First-principles data

1. LaBiAl2O6 in R3, +1% biaxial strain in the (0001) plane: r2SCAN meta-GGA lowest optical phonon at the zone centre (negative if imaginary) 76.97 cm⁻¹, mean electronic relative permittivity 5.022, long-wavelength refractive index (mean over directions) 2.241, birefringence (extraordinary less ordinary index) -0.047
2. tetragonal CdMg₄S₄Se in I4̄m2, tetragonal: SevenNet-0 (machine-learned potential) bulk modulus 52 GPa
3. zincblende AlN: DFT (PBEsol) mean electronic relative permittivity 4.652, long-wavelength refractive index (mean over directions) 2.157, birefringence (extraordinary less ordinary index) 0.000; vs lab value: electronic permittivity = 4.2 (zinc blende); AlN (P63mc): refractive index = 2.1 (infrared)
4. δ-Pd₂Al₃, pressurized to 1.5 GPa: MEAM (force field) (remark: without LO-TO splitting) highest zone-center phonon frequency 329 cm-1
5. tetragonal TlInTe₂ in I4/mcm, tetragonal, pressurized to 1.5 GPa: HSE06 hybrid DFT volume 31.9 Å³/atom; vs lab value: TlInTe2 (I4/mcm) at ambient pressure: volume = 32.28 Å³/atom (diffraction)
6. rhombohedral InGaB₂N₄ in R3m, rhombohedral: r²SCAN+rVV10+SOC mean electron effective mass 0.34 m_e
7. monoclinic Cd₃BiClI₂ in Pm, monoclinic: EV93 hole mass (harmonic mean over directions) 0.123 m_e
8. tetragonal PdCu₄ in I4/m, tetragonal: vdW-DF-C09 formation energy -0.05 eV/atom